At the r2SCAN+D3(BJ) level, Pt₃VSe₆Te₂ in P3m1 (-1% uniaxial strain along [11-20]) shows a spin polarisation near the Fermi level of 44.34 %, a max. atomic spin moment m_s of 1.832 Bohr magnetons, a strain energy per atom of -2.795 meV per atom and a σ (uniaxial, tension positive) of -0.474 GPa.
At the PBEsol level, intermetallic UNi₄Al in F-43m (+3% biaxial strain in the (001) plane) shows a strain energy per atom of 15.27 meV per atom and a mean biaxial stress (tension positive) of 5.931 GPa.
At the LDA+U level, the potassium scandium telluride KScTe₄ in P4/nbm shows an average volume per atom of 29.7 Å³/atom.
According to r2SCAN, intermetallic MoAg₂Co in Cmcm has a D(E) averaged from about 0.2 eV below to about 0.2 eV above E_F of 0.976 states/eV per atom.
According to r2SCAN+D3(BJ), Sn₂H₂Cl₄ in P2₁/c has an average volume per atom of 25.2 Å³/atom.
According to PET-OMat-S+D3(BJ) (machine-learned potential), C₂H₆N₁₀S₂ in P-1 (at 6 GPa) has a lowest ω_opt(Γ) (< 0 if imaginary) of 104.8 cm-1.
According to PBEsol, intermetallic Cr₂NiAu in P4/mmm (+2.4% uniaxial strain along [110]) has a unit-cell parameter a of 3.661 angstrom, a lattice constant c of 3.875 angstrom, a mass density of 11.50 g/cm³, an average nearest-neighbor distance ⟨d_NN⟩ of 2.557 angstrom, a minimum first-shell distance around Cr of 2.557 angstrom and a maximum first-shell Cr–neighbour separation r_max of 2.665 angstrom.
Experiment gives Co0.25Pt0.75 (Pm-3m) a saturation moment per atom of 0.61 μB. At the MS0 level, intermetallic CoPt₃ in C2/m (spins up-up-down) shows a total magnetic moment per atom of 0.22 μ_B/atom.
According to BEEF-vdW, intermetallic Nb₄Ru₂NiAl₉ in P4mm has a heat of formation of -0.32 eV atom⁻¹.
According to r2SCAN, orthorhombic barium indium oxide (-0.5% biaxial strain in the (001) plane) has a strain energy per atom of 0.602 meV per atom and a mean biaxial stress (tension positive) of -0.949 GPa.
At the PBEsol level, intermetallic CrRu₃ in Pmmn shows an average volume per atom of 12.9 Å³/atom.
According to MACE-MPA-0 (machine-learned potential), intermetallic PtAl₅ in P-3m1 has an incompressibility of 92 GPa.
According to vdW-DF-cx, the magnesium mercury zinc telluride Mg₂HgZnTe₄ in R3m has an average volume per atom of 32.6 Å³/atom.
Measurements on GeSSe (β) find a density of 3.6 g/cm³ (after shock compression). At the r2SCAN+rVV10 level, GeSSe in P63mc shows a mass density of 4.773 g/cm³, an average nearest-neighbor distance ⟨d_NN⟩ of 2.470 angstrom, a unit-cell parameter a of 3.507 angstrom, a lattice constant c of 12.00 angstrom and an average distance from the Ge site to its 6 nearest neighbors of 2.483 angstrom.
At the r2SCAN level, intermetallic Zr₄TiAl₃ in Fmmm shows an average volume per atom of 19.7 Å³/atom.
According to PBEsol, ordered Ga₀.₅Al₀.₅As in C2/m has an incompressibility of 65 GPa.